1. Hg1 O4 S1 (Pmn2<sub>1</sub>): HSE06 hybrid DFT computed band gap E<sub>g</sub> 3.19 eV; vs measured: band gap = 4.13 eV (298 K, UV-Vis-NIR transmittance)
2. rock-salt LaP (Fm-3m): HSE06 hybrid DFT computed band gap E<sub>g</sub> 0.12 eV
3. C4 Co1 Li1 O4 (P-43m): HSE06 hybrid DFT computed band gap E<sub>g</sub> 5.39 eV
4. Pu2 S6 Tl3 Y1 (C2/m): HSE06 hybrid DFT computed band gap E<sub>g</sub> 2.51 eV
5. Au3 Nb13 (Amm2): r2SCAN meta-GGA computed band gap E<sub>g</sub> 0.00 eV
6. PuO2(OH)2 (C2/m): HSE06 hybrid DFT computed band gap E<sub>g</sub> 3.15 eV
7. Na3Y2AcS6 (C2/m): HSE06 hybrid DFT computed band gap E<sub>g</sub> 3.43 eV
8. Li1 Na2 S4 V1 (Pmn2<sub>1</sub>): HSE06 hybrid DFT computed band gap E<sub>g</sub> 2.21 eV
9. Ag1 Cd1 O2 (C2/m): HSE06 hybrid DFT computed band gap E<sub>g</sub> 0.69 eV
10. Cu1 F2 Li3 O2 (Cmmm): HSE06 hybrid DFT computed band gap E<sub>g</sub> 2.98 eV
11. Cr1 La3 S6 (Pnnm): HSE06 hybrid DFT computed band gap E<sub>g</sub> 1.07 eV
12. C<sub>12</sub>H<sub>14</sub>Br<sub>2</sub>N<sub>2</sub>Zn (C2/c): r2SCAN+rVV10 computed band gap E<sub>g</sub> 4.15 eV
13. Bi1 In1 Ir1 O6 (P-31c): HSE06 hybrid DFT computed band gap E<sub>g</sub> 0.66 eV
14. C8H17N3O5 (P21): r2SCAN+rVV10 computed band gap E<sub>g</sub> 5.15 eV
15. Au1 Br1 Cs1 Rb1 (R3m): r2SCAN+rVV10 computed band gap E<sub>g</sub> 3.14 eV
16. F4 Ti1 Tl1 (C2/c): r2SCAN+U computed band gap E<sub>g</sub> 2.16 eV
17. Cu1 La3 Pt1 (P-1): r2SCAN meta-GGA computed band gap E<sub>g</sub> 0.00 eV
18. Se1 Zn1 (P4<sub>2</sub>/mnm): r2SCAN meta-GGA computed band gap E<sub>g</sub> 2.01 eV; vs measured: Se1 Zn1 (F-43m): band gap = 2.6 eV (0 K)
19. Ag1 Cl5 Cs1 Sc1 (C2/c): r2SCAN+rVV10 computed band gap E<sub>g</sub> 2.97 eV
20. Cr2 Pt1 Te6 (P-31m): HSE06 hybrid DFT computed band gap E<sub>g</sub> 0.00 eV
21. KNbS6 (Cc): HSE06 hybrid DFT computed band gap E<sub>g</sub> 2.61 eV
22. Bi1 P6 Y5 (C2/m): HSE06 hybrid DFT computed band gap E<sub>g</sub> 0.28 eV
23. Sc3BS6 (Cmc21): HSE06 hybrid DFT computed band gap E<sub>g</sub> 2.44 eV
24. Ag2 O7 P2 Zn1 (P4<sub>2</sub>/mnm): HSE06 hybrid DFT computed band gap E<sub>g</sub> 4.04 eV